Simulation summary

1. KTl2InF4 [Pm]: DFT-PBEsol lattice constant a 5.607 Å, lattice constant b 5.001 Å, density 6.475 g/cm³, mean distance to the nearest neighbour 2.386 Å, β of the conventional cell 94.80 °
2. barium calcium tungsten oxide (Ba2CaWO6) [I4/m]: DFT-r2SCAN lattice constant a 5.937 Å, lattice constant c 8.464 Å, density 6.619 g/cm³, mean distance to the nearest neighbour 2.145 Å, mean distance from Ba to its 12 nearest neighbours 2.986 Å; vs observed: a = 5.936, c = 8.393 Å (powder X-ray diffraction)
3. SrInClBr2 [P21/m]: DFT-r2SCAN lattice constant a 7.723 Å, lattice constant b 4.713 Å, lattice constant c 9.489 Å, density 3.826 g/cm³, mean distance to the nearest neighbour 3.047 Å, β of the conventional cell 92.06 °
4. LaGa intermetallic [P2_1/m]: DFT-PBEsol lattice constant a 4.460 Å, lattice constant b 4.171 Å, lattice constant c 6.112 Å, density 6.531 g/cm³, mean distance to the nearest neighbour 2.877 Å, mean distance from Ga to its 2 nearest neighbours 2.575 Å